Simulation summary

(100)-oriented Ba2AuSe surface [Cmcm, No. 63], 11.3 Å film by DFT (PBEsol) → work function φ 2.5 eV
Cu2SnS3 (dicopper tin trisulfide) [Imm2, No. 44], (010) slab, 11.4 Å film by DFT (r2SCAN) → surface formation energy 0.4 J/m2
(10-10)-oriented TaAu5 surface [P-62m, No. 189], 8.5 Å film by DFT (r2SCAN) → surface formation energy 1.3 J/m2
ordered Sn1.5Ge1.5N4 [Imm2, No. 44] by HLE16 → hole conductivity effective mass (directional harmonic mean) 0.926 mₑ
Ti5TaAl2C4 [P-3m1, No. 164] by hybrid DFT (HSE06) → near-Fermi-level density of states (DOS, window half-width ≈ 0.4 eV) 0.271 states/eV per atom
ordered Ta1.5Nb1.5WC2 [P3m1, No. 156], neutral tantalum vacancy (site 2 of 3), 48-atom cell by r2SCAN+SOC → near-Fermi-level density of states (DOS, window half-width ≈ 0.4 eV) 0.401 states/eV per atom
Pd3Au4Cu [C2/m, No. 12], neutral gold vacancy (next to 4 Au, 3 Cu and 5 Pd), 32-atom cell, from the pure elements by vdW-DF-cx (remark: doubtful: it includes the strain energy of another functional's geometry) → formation enthalpy 1.9 eV
ScFeGe [I4/mmm, No. 139] by DFT (r2SCAN) (remark: doubtful: it relaxed to a cell whose proportions differ from the given one's by over 8%) → near-Fermi-level density of states (DOS, window half-width ≈ 0.4 eV) 0.730 states/eV per atom, spin polarization near the Fermi level -25.57 %, largest on-site spin moment 2.789 μ_B [expt.: ScFeGe (hexagonal Fe2P-type, P-62m): ordered moment = 0.53 μB (single crystal, for Fe, 4 K, single-crystal neutron diffraction)]
HfSeTe [Cm], I substituting for Te (site 4 of 5), 1 in 10 by DFT (LDA) → near-Fermi-level density of states (DOS, window half-width ≈ 0.4 eV) 0.279 states/eV per atom
Rb2NbBr2I4 [C2/m, No. 12] by DFT (r2SCAN) → mean nearest-neighbour (NN) distance of rubidium for a coordination number of 10 3.876 angstrom
ScAu8Ga2 [C2/m] by DFT (PBEsol) (remark: without LO-TO splitting) → highest optical phonon frequency at Γ 234 cm-1
ordered Sr1.5Ca0.5Zn [P4/mmm, No. 123] by PET-OMat-S (machine-learned potential) → volume 36 Å3/atom
Li2ThTl2S4 [C2/m] by hybrid DFT (HSE06) → calculated widest band gap in the vicinity of the Fermi level 2.627 eV, calculated occupied-unoccupied gap 2.627 eV
stibnite antimony trisulfide [Pnma, No. 62], two-dimensional (2D) nanosheet, 2 layers by rev-vdW-DF2 → cleaving energy 0.5 J/m2
TiMo4S8Se2, two-dimensional (2D) nanosheet by DFT (PBEsol) (remark: doubtful) → ionization potential (IP) 5.8 eV
Zr2CoS4 [Cm, No. 8] by PBEsol+DMFT → largest screened d-shell local moment in the paramagnetic phase 0.633 μ_B, largest instantaneous d-electron local moment 1.520 μ_B, quasiparticle mass renormalisation 1.756